Simulation summary

crystal & space group & case & theory & remark & result & observed \\
\hline
PtAu & P4/mmm & +1% biaxial strain in the (110) plane & EAM (force field) & - & strain-induced change in total energy 1.974 meV/atom; ⟨σ∥⟩ (tension positive) 1.321 GPa & - \\
CsGeI3 & R3m & - & GW (G₀W₀@PBE) & - & computed band gap 1.09 eV & band gap 1.63 eV \\
SrCeO3 & P3m1, no. 156 & (0001) biaxial strain, ε∥ = -3%, ε⊥ = 0 & r²SCAN & - & strain-induced change in total energy 30.09 meV/atom; ⟨σ∥⟩ (tension positive) -11.27 GPa & - \\
IrNi2Cu & Pmmm, no. 47 & - & GGA-PBEsol & - & mean density of states in a window of roughly ±0.4 eV centred on EF 1.376 states/eV per atom; maximum atom-resolved spin moment 0.000 μ_B & - \\
Cr2GeO4F2 & Pnma, no. 62 & - & GGA-PBEsol & not the ground state & volume per atom 10.9 Å^3/atom & - \\
Sr2ZnTeO6 & C2/m & - & PET-MAD-S 1.6+D3(BJ) (machine-learned potential) & - & volume per atom 12.5 Å^3/atom & - \\
ordered Si0.5Ge0.5 & Imm2, no. 44 & - & SevenNet-l3i5 (machine-learned potential) & - & Hill shear modulus 38.64 GPa; E_VRH 99.49 GPa; Poisson's ratio (Voigt–Reuss–Hill average) 0.287; Vickers hardness (empirical model) 5.834 GPa; speed of sound (longitudinal, polycrystalline) 5.830 km/s; shear sound speed (polycrystalline) 3.184 km/s & - \\
MnFePtNi & Pmmm & +1% biaxial strain in the (100) plane & GGA-PBEsol & not the ground state & magnetization M 1.41 Bohr magnetons per atom & - \\
rock-salt SnTe & Fm-3m, no. 225 & - & MACE-MPA-0 (machine-learned potential) & - & speed of sound (longitudinal, polycrystalline) 3.235 km/s; shear sound speed (polycrystalline) 1.822 km/s; elastic-constant Debye temperature TD 188.7 K & longitudinal speed of sound 3250 m/s, or 3.25 km/s (ultrasonic pulse echo), transverse speed of sound 1750 m/s (ultrasonic pulse echo), Debye temperature 150 K (rock salt, 300 K) \\
ZrTiSi4 & Amm2 & at 8 GPa & GGA-PBEsol & - & length of lattice vector a 3.562 Å; unit-cell parameter b 3.542 Å; lattice parameter c 13.65 Å; volumetric mass density 4.847 g/cm^3; mean NN distance 2.494 Å; shortest Zr–neighbor distance in the first coordination shell 2.623 Å & - \\
cinnabar-type HgSe & P3221, no. 154 & - & PBE+D3(BJ) & - & single-crystal elastic constant C33 56.07 GPa; single-crystal elastic constant C44 19.25 GPa; Poisson's ratio (Voigt–Reuss–Hill average) 0.287 & HgSe (F-43m): Poisson's ratio 0.361 (isotropic average of measured elastic constants) \\
WMo2 & P-3m1, no. 164 & +3% strain applied along the [0001] axis & EAM (force field) & - & lowest ω_opt(Γ) (< 0 if imaginary) 163.2 cm^-1 & - \\
NbW2MoSe8 & Pmm2, no. 25 & -3% strain applied along the [001] axis & PBE+D3(BJ) & - & length of lattice vector a 3.342 Å; unit-cell parameter b 12.69 Å; lattice parameter c 5.575 Å; volumetric mass density 8.347 g/cm^3; mean NN distance 2.524 Å; shortest Se–neighbor distance in the first coordination shell 2.515 Å & - \\
CdS & P63/mmc, no. 194 & - & PET-OMat-S (machine-learned potential) & - & volume per atom 21.2 Å^3/atom & CdS (F-43m): volume 24.81 Å³/atom (diffraction) \\
α-Sn & - & -0.8% strain applied along the [001] axis & GGA-PBE & without LO-TO splitting & highest phonon wavenumber at q = 0 (without LO–TO splitting) 174 cm^-1 & Sn (alpha (diamond cubic), Fd-3m): highest zone-centre phonon 196.7 cm⁻¹ (film, 300 K, Raman mapping) \\
CdZnSe2 & R3m & - & MACE-MPA-0 (machine-learned potential) & without LO-TO splitting & highest phonon wavenumber at q = 0 (without LO–TO splitting) 194 cm^-1 & - \\
ZrNb5N6 & R32, no. 155 & (10-10)-plane biaxial strain: +1.5% & optB88-vdW & - & computed band gap 0.00 eV & - \\
TaZrSe3Te & P3m1, no. 156 & - & rev-vdW-DF2 & - & mean density of states in a window of roughly ±0.2 eV centred on EF 0.617 states/eV per atom & - \\
ScAg2 & P6/mmm, no. 191 & P = 3 GPa & r²SCAN & - & volume per atom 18.5 Å^3/atom & - \\
ordered Mg0.75Zn0.25O & C2/m, no. 12 & (001)-plane biaxial strain: +1.5% & GGA-PBE & - & distance from Mg to its farthest first-shell neighbor 2.164 Å; lattice strain Δd/d0 of the (001) planes -0.975 % & - \\
Sn3S4Se2 & P3m1, no. 156 & - & MACE-MPA-0+D3(BJ) (machine-learned potential) & - & compression modulus 35 GPa & - \\
PtCoB2 & I-4m2, no. 119 & (001) biaxial strain, ε∥ = +1.5%, ε⊥ = 0 & r²SCAN & - & mean density of states in a window of roughly ±0.2 eV centred on EF 0.262 states/eV per atom & - \\
LiTl2Bi3Se6 & C2/m, no. 12 & (010)-plane biaxial strain: -1.5% & GGA-PBE & - & volume per atom 28.3 Å^3/atom & - \\
rock-salt YbSe & Fm-3m, no. 225 & (001) biaxial strain, ε∥ = +3%, ε⊥ = 0 & GGA-PBEsol & - & lowest ω_opt(Γ) (< 0 if imaginary) 109.5 cm^-1; direction-averaged optical dielectric constant 5.947; n_avg (long-wavelength limit, mean over directions) 2.439; signed birefringence (nε − nω) 0.016 & - \\